DFT results

ZnGaON [P3m1], temperature: 300; DFT (r2SCAN); lattice thermal conductivity along the c axis at 300 K (BTE, r2SCAN) 61.24 W/(m·K)
Mg<sub>2</sub>GeO<sub>4</sub> [Fd-3m], temperature: 300; DFT (r2SCAN); lattice thermal conductivity along the c axis at 300 K (BTE, r2SCAN) 34.37 W/(m·K)
SnHg<sub>2</sub>Ag<sub>3</sub>CsAs<sub>4</sub>Se<sub>12</sub> [P1], temperature: 300; r²SCAN+rVV10; lattice thermal conductivity along the c axis at 300 K (BTE, r2SCAN) 0.24 W/(m·K)
ordered BeTe<sub>0.8</sub>Se<sub>0.2</sub> [I-4], temperature: 300; r²SCAN+rVV10; lattice thermal conductivity along the c axis at 300 K (BTE, r2SCAN) 40.81 W/(m·K)
wurtzite AlP, temperature: 300, grain: 20; r²SCAN+rVV10; lattice thermal conductivity along the c axis at 300 K (BTE, r2SCAN) 89.97 W/(m·K); vs experiment: AlP (F-43m): thermal conductivity = 0.9 W/(cm K) (300 K)
RhAg<sub>2</sub>TlO<sub>4</sub> [P-31m], temperature: 300, grain: 50; DFT (r2SCAN); lattice thermal conductivity along the c axis at 300 K (BTE, r2SCAN) 4.24 W/(m·K); r2SCAN lattice thermal conductivity for 50 nm grains normalized to the bulk value at 300 K 56 %
SnAl<sub>2</sub>O<sub>5</sub> [C2/c], temperature: 300, grain: 20; DFT (r2SCAN); lattice thermal conductivity along the c axis at 300 K (BTE, r2SCAN) 13.74 W/(m·K)
ordered Ge<sub>1.5</sub>Si<sub>0.5</sub>Te<sub>3</sub> [R3], temperature: 300; r²SCAN+rVV10; lattice thermal conductivity along the c axis at 300 K (BTE, r2SCAN) 0.35 W/(m·K)
AlCsO<sub>2</sub> [Fd-3m], temperature: 300; DFT (r2SCAN); lattice thermal conductivity along the c axis at 300 K (BTE, r2SCAN) 4.94 W/(m·K)
2H-MoSe<sub>2</sub>, temperature: 300; r²SCAN+D4; lattice thermal conductivity along the c axis at 300 K (BTE, r2SCAN) 2.37 W/(m·K); κ<sub>L</sub> enhancement of the isotopically pure crystal over natural abundance at 300 K in r2SCAN with van der Waals interactions 7.8 %; vs experiment: thermal conductivity = 2.5 W/(m K) (along c, 295 K, time-domain thermoreflectance)
ordered In<sub>0.5</sub>Al<sub>0.5</sub>F<sub>3</sub> [R-3], temperature: 300; DFT (r2SCAN); lattice thermal conductivity along the c axis at 300 K (BTE, r2SCAN) 7.75 W/(m·K)
RhAsSe [P2<sub>1</sub>3], temperature: 300; DFT (r2SCAN); lattice thermal conductivity along the c axis at 300 K (BTE, r2SCAN) 26.61 W/(m·K)
HfGa<sub>2</sub>O<sub>5</sub> [C2/m], temperature: 300; DFT (r2SCAN); lattice thermal conductivity along the c axis at 300 K (BTE, r2SCAN) 6.15 W/(m·K)
NbMg<sub>2</sub>O<sub>2</sub>F<sub>3</sub> [P2/m], temperature: 300; DFT (r2SCAN); lattice thermal conductivity along the c axis at 300 K (BTE, r2SCAN) 4.30 W/(m·K)
RhBiS [P2<sub>1</sub>3], temperature: 300; r²SCAN+rVV10; lattice thermal conductivity along the c axis at 300 K (BTE, r2SCAN) 29.63 W/(m·K)
Cs<sub>2</sub>Se<sub>2</sub>S [Pmn2<sub>1</sub>], temperature: 300; DFT (r2SCAN); lattice thermal conductivity along the c axis at 300 K (BTE, r2SCAN) 0.37 W/(m·K)
SnPd<sub>3</sub>O<sub>8</sub> [P2/m], temperature: 300; DFT (r2SCAN); lattice thermal conductivity along the c axis at 300 K (BTE, r2SCAN) 25.98 W/(m·K)
TiScSbO<sub>6</sub> [P312], temperature: 300; DFT (r2SCAN); lattice thermal conductivity along the c axis at 300 K (BTE, r2SCAN) 6.64 W/(m·K)
TiO<sub>2</sub> [C2/m], temperature: 300; DFT (r2SCAN); lattice thermal conductivity along the c axis at 300 K (BTE, r2SCAN) 3.93 W/(m·K); vs experiment: TiO2 (phase not stated): thermal conductivity = 12.6 W/(m K) (along c, 309 K)
SnPbGeTe<sub>3</sub> [Cm], temperature: 300; DFT (r2SCAN); lattice thermal conductivity along the c axis at 300 K (BTE, r2SCAN) 0.87 W/(m·K)
Be<sub>3</sub>SrO<sub>4</sub> [P-62c], temperature: 300; DFT (r2SCAN); lattice thermal conductivity along the c axis at 300 K (BTE, r2SCAN) 8.90 W/(m·K)
ordered In<sub>0.25</sub>Ga<sub>0.25</sub>Al<sub>0.5</sub>Sb [I-4], temperature: 300; r²SCAN+rVV10; lattice thermal conductivity along the c axis at 300 K (BTE, r2SCAN) 17.21 W/(m·K)
ordered Mg<sub>0.75</sub>Zn<sub>0.25</sub>Po [P-43m], temperature: 300; r²SCAN+rVV10; lattice thermal conductivity along the c axis at 300 K (BTE, r2SCAN) 5.14 W/(m·K)
Be<sub>2</sub>SiO<sub>4</sub> [I-4], temperature: 300; DFT (r2SCAN); lattice thermal conductivity along the c axis at 300 K (BTE, r2SCAN) 77.30 W/(m·K)